{"compound": "C5 Mo3 N1 Nb3", "space_group": "P31m", "system": "Bi_Nb center, 16.7% Bi", "method": "r2SCAN", "cell length a [Å]": 5.263, "c-axis lattice parameter [Å]": 5.764, "mean dopant-site bond length (CN = 6) [Å]": 2.533, "ΔV_atom/V_atom [%]": 3.437}
{"compound": "Mo4 Sc1 Ta1", "space_group": "F4̄3m", "system": "W_Ta center, 1 in 4", "method": "PBE", "cell length a [Å]": 7.487, "mean dopant-site bond length (CN = 16) [Å]": 3.129, "ΔV_atom/V_atom [%]": -0.587}
{"compound": "AgAu7", "space_group": "Fm-3m", "system": "Pd substituting for Au (next to 2 Ag and 10 Au), 1 in 28", "method": "r2SCAN", "cell length a [Å]": 8.229, "mean dopant-site bond length (CN = 12) [Å]": 2.888, "ΔV_atom/V_atom [%]": -0.590}
{"compound": "Ti1 W2", "space_group": "P3̄m1", "method": "PBEsol", "cell length a [Å]": 4.437, "c-axis lattice parameter [Å]": 2.747, "density [g/cc]": 14.74, "avg. NN distance r_NN [Å]": 2.708, "shortest interatomic distance d_min [Å]": 2.695}
{"compound": "As2 In5 Sb3", "space_group": "R3m", "method": "PBEsol", "cell length a [Å]": 4.492, "c-axis lattice parameter [Å]": 55.05}
{"compound": "rhombohedral BiAlO₃", "observed": "a = 5.375, c = 13.391 Å (powder)", "method": "r2SCAN", "cell length a [Å]": 5.369, "c-axis lattice parameter [Å]": 13.33}
{"compound": "C11b NbSi2", "space_group": "I4/mmm", "system": "Ge substituting for Si, 1 in 18", "method": "PBEsol", "cell length a [Å]": 3.262, "c-axis lattice parameter [Å]": 8.219, "mean dopant-site bond length (CN = 10) [Å]": 2.710, "ΔV_atom/V_atom [%]": 0.557}
{"compound": "Bi1 Sb3 Te6", "system": "two-dimensional structure", "method": "LDA", "cell length a [Å]": 4.212, "length of lattice vector b [Å]": 7.319, "thickness between the outermost atoms [Å]": 7.354}
{"compound": "platinum digermanide", "space_group": "Pnnm", "observed": "a = 5.779, b = 6.197, c = 2.914 Å (diffraction, on the paper's own axes)", "method": "PBE", "cell length a [Å]": 5.830, "length of lattice vector b [Å]": 6.267, "c-axis lattice parameter [Å]": 2.991, "density [g/cc]": 10.34, "avg. NN distance r_NN [Å]": 2.533, "shortest interatomic distance d_min [Å]": 2.533}
{"compound": "boron phosphide", "system": "Si_B center in a sheet, 1 in 16", "method": "PBE", "cell length a [Å]": 3.230, "thickness between the outermost atoms [Å]": 1.111, "mean dopant-site bond length (CN = 3) [Å]": 2.216, "relative change in area per atom [%]": 0.923}
{"compound": "nickel ditelluride", "space_group": "C2/m", "system": "under -0.75% of biaxial strain in the (10-10) plane", "method": "rev-vdW-DF2", "cell length a [Å]": 6.810, "length of lattice vector b [Å]": 3.808, "c-axis lattice parameter [Å]": 5.083}
{"compound": "Cs1 F6 K1 Si1", "space_group": "F4̄3m", "method": "PBEsol", "cell length a [Å]": 8.557, "density [g/cc]": 3.329, "avg. NN distance r_NN [Å]": 2.008, "shortest interatomic distance d_min [Å]": 1.709}
{"compound": "Cd2Hg2SeTe3", "space_group": "R3m", "system": "Al substituting for Hg (next to 4 Te), 1 in 8", "method": "r2SCAN", "cell length a [Å]": 4.585, "c-axis lattice parameter [Å]": 44.45, "mean dopant-site bond length (CN = 4) [Å]": 2.673, "ΔV_atom/V_atom [%]": -0.350}
{"compound": "Al2 Ga1 P3", "space_group": "P3m1", "method": "PBEsol", "cell length a [Å]": 3.862, "c-axis lattice parameter [Å]": 9.454, "density [g/cc]": 2.946, "avg. NN distance r_NN [Å]": 2.363, "average distance d_avg from Ga to the 4 nearest atoms [Å]": 2.362}
{"compound": "As2 Ga4 In1 P3", "space_group": "Cm", "method": "PBE", "cell length a [Å]": 6.959, "length of lattice vector b [Å]": 4.018, "c-axis lattice parameter [Å]": 16.66}
{"compound": "Re2MoO9", "space_group": "Cmmm", "method": "PBEsol", "cell length a [Å]": 7.343, "length of lattice vector b [Å]": 12.78, "c-axis lattice parameter [Å]": 3.773}
{"compound": "Cd1 Mg6 Se8 Zn1", "space_group": "Cmmm", "method": "LDA", "cell length a [Å]": 7.645, "length of lattice vector b [Å]": 21.66, "c-axis lattice parameter [Å]": 3.812}
{"compound": "alpha-Ga₄GeO₈", "space_group": "C2/m", "system": "Pb_Ga center (6-fold site), 25% Pb", "method": "r2SCAN", "cell length a [Å]": 12.80, "length of lattice vector b [Å]": 3.082, "c-axis lattice parameter [Å]": 9.661, "mean dopant-site bond length (CN = 6) [Å]": 2.306, "ΔV_atom/V_atom [%]": 11.76}
{"compound": "As1 Nb1 P1 Ta1", "space_group": "Imm2", "method": "LDA", "cell length a [Å]": 3.332, "length of lattice vector b [Å]": 3.388, "c-axis lattice parameter [Å]": 11.39, "density [g/cc]": 9.811, "avg. NN distance r_NN [Å]": 2.528, "shortest interatomic distance d_min [Å]": 2.502}
{"compound": "C16 Zr₂Ni", "space_group": "I4/mcm", "observed": "a = 6.49, c = 5.27 Å (CuAl2 type), density 7.234 g/cm³ (single crystal, 293 K)", "method": "PBE", "cell length a [Å]": 6.503, "c-axis lattice parameter [Å]": 5.234, "density [g/cc]": 7.235, "avg. NN distance r_NN [Å]": 2.715, "shortest interatomic distance d_min [Å]": 2.617}
{"compound": "Hf2 S6 Zr1", "system": "two-dimensional structure", "method": "PBE", "cell length a [Å]": 6.333, "avg. NN distance r_NN [Å]": 2.554, "thickness between the outermost atoms [Å]": 2.893, "average distance d_avg from Hf to the 6 nearest atoms [Å]": 2.552}
{"compound": "Ti2NbAl3", "space_group": "P-3m1", "method": "PBEsol", "cell length a [Å]": 4.508, "c-axis lattice parameter [Å]": 5.486}
{"compound": "Li2 Se4 Sn1 Zn1", "space_group": "I4̄", "system": "Bi_Zn center, 1 in 4", "method": "PBE", "cell length a [Å]": 6.007, "c-axis lattice parameter [Å]": 11.78, "mean dopant-site bond length (CN = 4) [Å]": 2.836, "ΔV_atom/V_atom [%]": 4.147}
{"compound": "calcium selenate", "space_group": "I4₁/a", "observed": "a = 5.054, c = 11.678 Å (single crystal, single-crystal X-ray diffraction), density 3.93 g/cm³ (tetragonal)", "method": "PBE", "cell length a [Å]": 5.119, "c-axis lattice parameter [Å]": 11.89, "density [g/cc]": 3.903, "avg. NN distance r_NN [Å]": 1.809, "average distance d_avg from Se to the 4 nearest atoms [Å]": 1.678}
{"compound": "Ga2SeS", "system": "sheet", "method": "LDA", "cell length a [Å]": 3.632, "avg. NN distance r_NN [Å]": 2.382, "thickness between the outermost atoms [Å]": 4.680, "average distance d_avg from Se to the 3 nearest atoms [Å]": 2.422}
{"compound": "orthorhombic Sb2Se3", "space_group": "Pnma", "observed": "a = 11.788, b = 3.979, c = 11.635 Å (300 K, powder XRD, on the paper's own axes)", "method": "r²SCAN+D3(BJ)", "cell length a [Å]": 12.01, "length of lattice vector b [Å]": 3.984, "c-axis lattice parameter [Å]": 11.58}
{"compound": "Ge1 S4 Sb2", "space_group": "R3m", "system": "Li_Ge center, 1 in 4", "method": "rev-vdW-DF2", "cell length a [Å]": 3.852, "c-axis lattice parameter [Å]": 37.51, "mean dopant-site bond length (CN = 3) [Å]": 2.459, "ΔV_atom/V_atom [%]": -1.186}
{"compound": "CaScPt4", "space_group": "F-43m", "system": "Na substituting for Ca, 1 in 4", "method": "PBEsol", "cell length a [Å]": 7.499, "mean dopant-site bond length (CN = 16) [Å]": 3.105, "ΔV_atom/V_atom [%]": -0.531}
{"compound": "I4 Sb1", "space_group": "Imma", "system": "Pb_Sb center, 1 in 6", "method": "PBE+D3(BJ)", "cell length a [Å]": 8.456, "length of lattice vector b [Å]": 8.487, "c-axis lattice parameter [Å]": 10.88, "mean dopant-site bond length (CN = 6) [Å]": 3.210, "ΔV_atom/V_atom [%]": 1.372}
{"compound": "tantalum nitride", "system": "thin (112̄0)-oriented layer, about 9 Å thick", "method": "PBE", "cell length a [Å]": 2.898, "length of lattice vector b [Å]": 5.109, "avg. NN distance r_NN [Å]": 2.162, "thickness between the outermost atoms [Å]": 7.209}
{"compound": "ThWB4", "space_group": "Cmmm, orthorhombic", "system": "Ba substituting for Th, 1/4 substitution", "method": "r2SCAN", "cell length a [Å]": 7.584, "length of lattice vector b [Å]": 9.737, "c-axis lattice parameter [Å]": 3.772, "mean dopant-site bond length (CN = 18) [Å]": 2.966, "ΔV_atom/V_atom [%]": 2.109}
{"compound": "AlS", "system": "sheet", "method": "r2SCAN", "cell length a [Å]": 3.578, "thickness between the outermost atoms [Å]": 4.664}